Hg2CdS3 (space group Cc); r2SCAN+rVV10; bulk modulus K: 62 GPa
Tm4Zr3O12 (space group No. 2); r2SCAN+rVV10; bulk modulus K: 182 GPa
HoHfN2 (space group No. 123); r²SCAN; bulk modulus K: 230 GPa
CoNiB (space group No. 69); r²SCAN; bulk modulus K: 264 GPa
MgBr2 (space group No. 164); r2SCAN+rVV10; bulk modulus K: 21 GPa
LiCu2As2 (space group No. 12); r²SCAN; bulk modulus K: 78 GPa
Pd5Al2Si (space group No. 55); r²SCAN; bulk modulus K: 171 GPa
LiBiBr4 (space group P2/c); r²SCAN; bulk modulus K: 19 GPa
CuAlOSe (space group No. 14); r²SCAN; bulk modulus K: 55 GPa
Ba4Sc3O10 (space group No. 139); r²SCAN; bulk modulus K: 111 GPa
Ta3Co5 (space group No. 63); r²SCAN; bulk modulus K: 209 GPa
γ-CuI; r2SCAN+rVV10; bulk modulus K: 47 GPa; vs expt.: bulk modulus = 36.6 GPa (powder, high-pressure neutron diffraction)
YAgSb2 (space group P4/nmm); r²SCAN; bulk modulus K: 70 GPa
CaNiPd3O8 (space group No. 166); r2SCAN+U; bulk modulus K: 86 GPa
TiCoNi2 (space group No. 38); GGA-PBEsol; bulk modulus K: 219 GPa
Mg3WO6 (space group No. 146); r2SCAN+rVV10; bulk modulus K: 161 GPa
Ga16RhSn7O32 (space group No. 8); r²SCAN; bulk modulus K: 68 GPa
Ca12OsV7O32 (space group No. 1); r²SCAN; bulk modulus K: 92 GPa
Tb3Be2Ge4 (space group No. 12); r²SCAN; bulk modulus K: 96 GPa
LaIrSi (space group No. 198); r²SCAN; bulk modulus K: 118 GPa
AlSb2Te2Br4 (space group No. 2); r2SCAN+rVV10; bulk modulus K: 14 GPa
PdSnSe (space group No. 198); r²SCAN; bulk modulus K: 96 GPa
Dy2SnSe (space group No. 141); r²SCAN; bulk modulus K: 67 GPa
Zr2CoCuGe2 (space group P3m1); r2SCAN+rVV10; bulk modulus K: 153 GPa
Na7Sr8Mn8TlH48 (space group No. 44); r²SCAN; bulk modulus K: 35 GPa
ZrNbCu (space group No. 129); r²SCAN; bulk modulus K: 136 GPa
HfNbC2 (space group No. 166); r2SCAN+rVV10; bulk modulus K: 285 GPa
Ti6Pd7Al16 (space group No. 225); r2SCAN+rVV10; bulk modulus K: 140 GPa
pyrochlore Ce2Nd2O7; r2SCAN+rVV10; bulk modulus K: 149 GPa
Mn24ClF47 (space group No. 1); r2SCAN+U; bulk modulus K: 79 GPa
TiPt7 (space group No. 225); r²SCAN; bulk modulus K: 263 GPa
Hf2FeSi2 (space group No. 12); r²SCAN; bulk modulus K: 154 GPa